hybrid DFT (HSE06) gives tetragonal Ti2ZrLuP2 (space group No. 107) ((001) in-plane biaxial strain of -1.5%) a volume of 17 Å³ per atom.
DFT-PBEsol predicts that Ti2CSi MAX phase ((0001) in-plane biaxial strain of +1.5%) has a volume of 13 Å³ per atom.
r2SCAN-L gives Mg6Zn2N (space group Fm-3m) a volume of 17 Å³ per atom.
hybrid DFT (HSE06) gives cubic CdScLaLi (space group No. 216) a volume of 26 Å³ per atom.
MACE-MPA-0+D3(BJ) (machine-learned potential) predicts that orthorhombic Sc2O2ClBr (space group No. 25) has a volume of 19 Å³ per atom.
As measured, unstrained Sc2O3 (Ia-3) has a volume of 11.80 Å³/atom (diffraction). DFT (r2SCAN) predicts that monoclinic Sc2O3 (under uniaxial strain of -0.75% in the [001] direction) has a volume of 11 Å³ per atom.
As measured, ZnBaO2 (P3121) has a volume of 17.00 Å³/atom (diffraction). hybrid DFT (HSE06) predicts that orthorhombic ZnBaO2 (space group No. 63) has a volume of 16 Å³ per atom.
MACE-MPA-0 (machine-learned potential) predicts that tetragonal GaCa2SbO6 (space group No. 87) has a volume of 12 Å³ per atom.
rVV10 predicts that monoclinic Ga2In2S3Se (space group No. 8) ((100) in-plane biaxial strain of +1%) has a volume of 26 Å³ per atom.
vdW-DF-cx predicts that tetragonal TaSb2 (space group No. 129) has a volume of 23 Å³ per atom.
hybrid DFT (HSE06) predicts that monoclinic HfNb5 (space group No. 12) has a volume of 19 Å³ per atom.
r2SCAN+rVV10 gives orthorhombic Cu3Au3Ti2ZrHf3 (space group No. 35) a volume of 17 Å³ per atom.
PET-MAD-S 1.6 (machine-learned potential) gives Li3Cu2 (space group Fmmm) a volume of 15 Å³ per atom.
DFT-PBEsol predicts that orthorhombic Rb4CsCl5 (space group No. 71) has a volume of 36 Å³ per atom.
In the lab, unstrained BaRuO3 (R-3m) shows a volume of 13.78 Å³/atom (diffraction). DFT-PBEsol predicts that 9R-BaRuO3 (space group R-3m) (-0.8% uniaxial strain along [0001]) has a volume of 13 Å³ per atom.
SevenNet-0 (machine-learned potential) gives monoclinic Ge2Sn2TeSSe2 (space group No. 8) (remark: doubtful: it relaxed to a cell whose proportions differ from the given one's by over 8%) a volume of 28 Å³ per atom.
DFT (r2SCAN) predicts that trigonal Zn3HgMg2O6 (space group No. 156) has a volume of 13 Å³ per atom.
DFT (r2SCAN) gives tetragonal PbAgTeF (space group No. 129) a volume of 23 Å³ per atom.
DFT (r2SCAN) predicts that Sn4S7Te (space group R3m) has a volume of 25 Å³ per atom.
DFT (LDA) gives hexagonal GeSiC2 (space group No. 187) (pressurized to 1.5 GPa) a volume of 14 Å³ per atom.
DFT (LDA) gives monoclinic SnHfSe4 (space group No. 10) a volume of 24 Å³ per atom.
hybrid DFT (HSE06) gives orthorhombic WMoGe4 (space group No. 65) a volume of 15 Å³ per atom.
hybrid DFT (HSE06) gives rhombohedral Cd4HgSTe4 (space group No. 160) ((0001) in-plane biaxial strain of +1.6%) a volume of 34 Å³ per atom.
DFT-PBEsol predicts that Al2NP (space group R3m) (at 7.5 GPa) has a volume of 14 Å³ per atom.
PET-OMAD-S (machine-learned potential) predicts that trigonal Zn5CdS5Se (space group No. 156) has a volume of 21 Å³ per atom.
DFT-PBEsol gives tetragonal ScSi2NbO8 (space group No. 82) a volume of 9 Å³ per atom.
BEEF-vdW predicts that TaNi6Ga (space group P4/mmm) has a volume of 12 Å³ per atom.
PET-MAD-S 1.6 (machine-learned potential) predicts that YScSe2 (space group R-3m) has a volume of 22 Å³ per atom.
hybrid DFT (HSE06) gives rhombohedral AlCuSr2 (space group No. 160) a volume of 35 Å³ per atom.
r2SCAN+SOC predicts that monoclinic GeSn4C (space group No. 8) has a volume of 26 Å³ per atom.
PET-OMat-S (machine-learned potential) predicts that trigonal GeSi2C2Sn (space group No. 156) has a volume of 16 Å³ per atom.
SevenNet-l3i5 (machine-learned potential) predicts that tetragonal AlTl4AgSe8 (space group No. 111) has a volume of 31 Å³ per atom.